Computed values

With DFT (r2SCAN), we obtain for Mn3Al2Ge (P4/mmm, #123) a maximum local magnetic moment of 3.36 Bohr magnetons, a Js of 0.00 T, a magnitude of the spin polarisation P at the Fermi energy of 0.00 % and an E(lowest non-FM order) − E(FM) of -75 meV per magnetic atom.

With a search for surface states (r²SCAN+rVV10), we obtain for Cd2PCl2 (P21/c, #14) (face: (1 0 0)) a calculated surface bandgap Eg of 1.40 eV.

Calculations on a C_i center in ordered Hf0.5Zr2.5N2 (C2/m, #12) with DFT (r2SCAN) yield an interstitial carbon binding energy of 2.56 eV, a volume change on inserting one C atom of 1.7 Å3 and a ΔM_tot of the cell on adding one C atom of 0.00 Bohr magnetons.

Calculations on a neutral V_Se center in pyrite-type ZnSe2 (Se-rich) with hybrid DFT (HSE06) yield an E_f of 0.67 eV.

With hybrid DFT (HSE06), we obtain for chalcopyrite LiGaTe2 a formation energy per atom of -0.76 eV/atom.

Calculations on Ni27GaSi26 (Pm-3m, #221) with DFT (r2SCAN) yield a formation energy per atom of -0.25 eV/atom.

With r²SCANh, we obtain for ordered Cd0.125Zn1.875TaN3 (P1, #1) a net magnetic moment μ of 0.00 μ_B/atom.

Calculations on Ge2AsS2 (C2/m, #12) with DFT (r2SCAN) yield a net magnetic moment μ of 0.00 μ_B/atom.

With r²SCAN+rVV10, we obtain for the (101) surface plane of Th3RuTe2 (Cmcm, #63) (remark: perhaps lowered by a distortion) a specific surface energy of 1.09 J/m2.

With DFT (r2SCAN), we obtain for the (112) surface plane of LiAl12 (I4/mmm, #139) a specific surface energy of 0.82 J/m2.

Calculations on Cr3Si-type Nb3Os with DFT (PBEsol) yield a formation energy per atom of -0.25 eV/atom.

With DD-r²SCANH with spin-orbit coupling, we obtain for TlCu2TaS4 (Ama2) a DD-r2SCANH minimum direct gap minus fundamental gap of 0.01 eV.

Calculations on CaNbO4 (P-1, #2) with DFT (r2SCAN) yield a ρ_calc of 3.86 g/cm³, a decomposition energy ΔEd (compound minus competing phases) of 67 meV/atom and a cohesive energy of 6.18 eV/atom.

With DFT (r2SCAN), we obtain for the (100) surface plane of G-phase Nb6Co16Ge7 a specific surface energy of 2.40 J/m2.

Calculations on Be16Si16BiAs15P16 (P1, #1) with r²SCANh yield a formation energy per atom of -0.36 eV/atom.

Calculations on Nb (Im-3m) with r²SCAN+rVV10 yield a formation energy per atom of 0.00 eV/atom.

Calculations on Pr2Pd2Ag (P4/mbm, #127) with DFT (r2SCAN) yield an atomic volume of 23.6 A^3/atom.

Calculations on the (10-10) surface of Zr5CSb3 (P63/mcm) with DFT (r2SCAN) yield a specific surface energy of 1.16 J/m2.

With RPBE, we obtain for the (110) surface of CsCl-type MgPd (Pm-3m) (remark: on (110), next to Pd) a dissociative adsorption barrier of gas-phase H2 (RPBE) of 0.35 eV, a RPBE transition-state energy for H2 dissociation of 0.35 eV and a RPBE dissociative adsorption energy of H2 (adjacent fragments) of -0.11 eV.

Calculations on CsCl-type LiPd (Pm-3m, #221) with DFT (r2SCAN) yield an atomic volume of 13.0 A^3/atom. In the lab, LiPd (Pm-3m) shows a volume of 13.19 Å³/atom (diffraction).

Calculations on the (0001) surface of ZrFe6Sn6 (P6/mmm) with DFT (r2SCAN) (remark: on (0001), C nearest to Sn, O to Fe) yield a dissociative adsorption barrier of gas-phase CO2 (r2SCAN) of 1.091 eV.

Calculations on Ca7Sc16SnSe32 (C2/m, #12) with HSEsol yield an atomic volume of 24.8 A^3/atom.

With an optimally tuned hybrid (PBE-based, with a spin-orbit correction), we obtain for BeGeP2 (I-42d, #122) a calculated energy difference ΔEg between the smallest direct and fundamental band gaps using the optimally tuned (OT) hybrid of 0.32 eV.

With DFT (r2SCAN), we obtain for the (101) surface plane of FeB-type YPt a vacuum work function of 2.69 eV.